Computed values

| Crystal | Symmetry | experiment | Method | Formation energy [eV per atom] |
|---|---|---|---|---|
| CsBa2BrCl4 | I4/mcm | - | r²SCAN+rVV10 | -2.73 |
| MnCrF3 | Pm-3m | - | r²SCAN+U | -2.11 |
| orthorhombic magnesium molybdenum boride (Mg$_3$Mo$_2$B$_6$) | Cmmm | - | DFT-r2SCAN | -0.17 |
| tetragonal cadmium iron fluoride (CdFeF$_4$) | I4/mcm | - | r²SCAN+U | -2.48 |
| alpha-germanium(II) selenide | Pnma | formation enthalpy -50.3 kJ/mol (298.15 K, fluorine combustion calorimetry) | DFT-PBE | -0.23 |
| elpasolite Na$_2$LiAlH$_6$ | - | - | DFT-PBEsol | -0.25 |
| orthorhombic uranium tantalum nitride (UTaN$_2$) | Pnma | - | DFT-r2SCAN | -1.49 |
| Fe2O(AsO4) | C2/c | - | r²SCAN+U | -1.56 |
| Cs2S | Pnma | formation enthalpy -359.8 kJ/mol (298.15 K, National Bureau of Standards evaluated thermochemical table) | DFT-r2SCAN | -1.22 |
| orthorhombic calcium lanthanum manganese oxide (CaLaMnO$_4$) | Aem2 | - | r²SCAN+U+rVV10 | -3.05 |
| hexagonal rubidium mercury antimonide (RbHgSb) | P-6m2 | - | HSEsol | -0.43 |
| monoclinic Na-In-Sn compound NaInSn$_3$ | P2/m | - | DFT-r2SCAN | -0.12 |